Calculated properties

Compound	Space group	Method	ΔH$_{f}$ [eV/atom]	measured
NaZnP	P6$_{3}$/mmc	r2SCAN meta-GGA	-0.55	-
LiTaF$_{6}$	Fm$\bar{3}$m	GGA-PBEsol	-3.25	-
CeCoSi2	Cmcm	r2SCAN meta-GGA	-0.73	-
YAgCdP2	P3m1	BEEF-vdW	-0.64	-
K2NiF6	Fm-3m	r²SCAN+rVV10	-2.53	formation enthalpy -1963 kJ/mol, or -2.261 eV per atom (at 298 K, by solution calorimetry)
double perovskite Ba$_{2}$YSbO$_{6}$	-	r2SCAN meta-GGA	-2.95	-
L12 HfAl3	Pm-3m	r2SCAN meta-GGA	-0.41	HfAl3 (I4/mmm): formation enthalpy -148 kJ/mol, or -0.384 eV per atom (give or take 0.021, at 300 K, by direct drop calorimetry)
Tl$_{3}$AlF$_{6}$	Fm$\bar{3}$m	r2SCAN meta-GGA	-2.71	-